Computed values

When the (10-11) face of MgGeO3 ilmenite (4.1 Å thick film) is calculated with DFT (PBEsol), the ionization energy is 5.42 eV.

We ran r2SCAN meta-GGA on Zn substituting for Cu in AgCuF6 (R-3) (1 in 4) and found that its lattice constant a is 5.042 Å, its lattice constant c is 13.71 Å, its mean distance from the doped site to its 6 nearest neighbours is 1.960 Å and its change in volume per atom is 0.736 %.

We ran r2SCAN meta-GGA on Ag incorporated on the Si sublattice (Ag_Si) in Zr2Si (zirconium silicide) (#140) (site fraction 1/8) and found that its lattice constant a is 6.634 Å, its lattice constant c is 5.359 Å, its mean distance from the doped site to its 10 nearest neighbours is 2.858 Å and its change in volume per atom is 1.313 %.

We ran HSE06 hybrid DFT on a neutral Sr vacancy (14-fold site) in Sr3Ag2 (R-3) (30-atom cell) and found that its density of states within about 0.4 eV of the Fermi level is 0.595 states/eV per atom.

We ran HSE06 hybrid DFT on Ga7Te10 (gallium telluride) (#155) (remark: doubtful: it includes the strain energy of another functional's geometry) and found that its formation energy is -0.43 eV/atom. Measurements on Ga7Te10 (R32) find a formation enthalpy of -958 kJ/mol, or -0.584 eV per atom (relying on a tabulated enthalpy of Ga₂Te₃, at 298 K, by the electromotive force method).

We ran DFT (PBEsol) on Ca6SeTe5 (#12) and found that its volume is 30.1 Å³/atom.

We ran r²SCAN+D3(BJ) on Ta4AlC3 (tantalum aluminum carbide) (#194) and found that its density of states within about 0.4 eV of the Fermi level is 0.298 states/eV per atom.

We ran r2SCAN meta-GGA on a neutral Sb antisite on the Hf site (Sb_Hf) in Ca2HfZrSb4 (calcium hafnium zirconium antimonide) (#10) (32-site supercell) and found that its density of states within about 0.4 eV of the Fermi level is 0.208 states/eV per atom.

When Ba2AuSb (barium gold antimonide) (#123) is calculated with SevenNet-0 (machine-learned potential), the bulk modulus is 27 GPa.

We ran PET-OMat-S+D3(BJ) (machine-learned potential) on MgZn2Al3Sb3Te3 (#8) and found that its transverse speed of sound in a polycrystal is 2.243 km/s and its elastic Debye temperature is 241.4 K.

When the neutral F interstitial (F_i) in WMoSe4 (tungsten molybdenum selenide) (#187) (supercell size: 24 atoms, reference: pure elements) is calculated with r2SCAN meta-GGA (remark: doubtful: it includes the strain energy of another functional's geometry), the formation energy is 0.09 eV.

When a neutral Ni vacancy (V_Ni) (site 2 of 3) in Ca2Ni3P4 (calcium nickel phosphide) (#115) (supercell size: 36 atoms, reference: pure elements) is calculated with DFT (PBEsol), the formation energy is 1.40 eV.

When Ga incorporated on the Al sublattice (Ga_Al) (site 2 of 5) in CoAl7 intermetallic (#10) (site fraction 1/28) is calculated with DFT (PBEsol), the substitution energy is -0.01 eV.

We ran HISS on Rh2Pd13 (P-1) and found that its density of states within about 0.4 eV of the Fermi level is 0.482 states/eV per atom, its spin polarisation near the Fermi level is -70.69 % and its largest spin moment on one atom is 1.716 μB.

We ran r2SCAN meta-GGA on KAuC2 (potassium gold carbide) (#12) and found that its lattice constant a is 6.013 Å, its lattice constant b is 6.013 Å, its lattice constant c is 5.194 Å, its density is 4.600 g/cm³, its mean distance to the nearest neighbour is 1.882 Å and its mean distance from K to its 8 nearest neighbours is 3.070 Å.

We ran HSE06 hybrid DFT on the (110) face of MnPt2Al intermetallic (#123) (4.0 Å thick film) (remark: not the ground state) and found that its net magnetic moment is 1.18 μB/atom.

When the (010) face of GaAl2N3 (gallium aluminum nitride) (#9) (14.1 Å thick film) is calculated with rev-vdW-DF2 (remark: doubtful: it includes the strain energy of another functional's geometry), the surface energy is 2.32 J/m2.

When Y3SnTe2 (yttrium tin telluride) (#71) is calculated with r²SCAN+SOC (remark: doubtful: it includes the strain energy of another functional's geometry), the formation energy is -1.42 eV/atom.

When the (001) surface of Ir2Rh (Immm) (16.2 Å film) is calculated with r²SCAN+SOC, the work function is 4.81 eV.

We ran vdW-DF-cx on the (100) face of Y2VAsO8 (#119) (3.5 Å thick film) and found that its electron affinity is 3.51 eV.

We ran MS-PBEl on the (10-11) surface of RuPt2Al4 (R-3m) (10.8 Å film) and found that its density of states within about 0.2 eV of the Fermi level is 0.391 states/eV per atom.

We ran DFT-LDA on the (11-20) surface of Ti6GaN (R-3) (11.5 Å film) (remark: doubtful: it includes the strain energy of another functional's geometry) and found that its surface energy is 2.42 J/m2.

When the (010) face of Pd4Cu3In2 intermetallic (#12) (8.1 Å thick film) is calculated with OFR2 (remark: doubtful: it includes the strain energy of another functional's geometry), the surface energy is 1.44 J/m2.

When Lu substituting for Nb in WC-type NbN (P-6m2) (1 in 18) is calculated with HSE06 hybrid DFT (remark: doubtful: it includes the strain energy of another functional's geometry), the substitution energy is 1.53 eV.